First-principles data

PbCd3Se2Te2 (Pmm2)
functional: PET-OMat-S (machine-learned potential)
V/N: 35.7 Å^3/atom

L10 NiMn (P4/mmm)
functional: r2SCAN+rVV10
V/N: 12.3 Å^3/atom
expt.: volume = 11.89 Å³/atom (diffraction)

AuGaS2 (Cc)
functional: r2SCAN
V/N: 21.9 Å^3/atom

Hg2SnGeAsP3 (P1)
functional: MACE-MPA-0+D3(BJ) (machine-learned potential)
V/N: 24.3 Å^3/atom

ZnBi2F12 (P-1)
functional: rVV10
V/N: 14.0 Å^3/atom

alpha-PbO2-type germanium dioxide (Pbcn)
functional: TM
V/N: 9.3 Å^3/atom
expt.: GeO2 (P42/mnm): volume = 9.20 Å³/atom (diffraction)

NdIrInGa4 (P4/mmm)
functional: SevenNet-l3i5 (machine-learned potential)
V/N: 20.0 Å^3/atom

Ni3Si4 (C2/m)
functional: PET-OMat-S (machine-learned potential)
V/N: 12.8 Å^3/atom

Rh2Pt4In5Sn3 (Pm)
functional: r2SCAN
V/N: 20.8 Å^3/atom

ferroelectric lithium tantalate (R3c)
functional: PBEsol
V/N: 10.5 Å^3/atom
expt.: volume = 10.56 Å³/atom (diffraction)

Co2AlSi (P4/mmm)
functional: PET-OMat-S (machine-learned potential)
V/N: 11.2 Å^3/atom

Hf2PdNiSi2 (R3m)
functional: MACE-MPA-0 (machine-learned potential)
V/N: 17.2 Å^3/atom

Y6SbTe3S2 (C2/m)
functional: PBEsol
V/N: 25.5 Å^3/atom

Ga2AlInSe6 (Cm)
functional: r2SCAN+D3(BJ)
V/N: 24.2 Å^3/atom

ScGeSe3 (Cmc21)
functional: vdW-DF2
V/N: 28.6 Å^3/atom

Rh4Co (I4/mmm)
functional: PBEsol
V/N: 12.9 Å^3/atom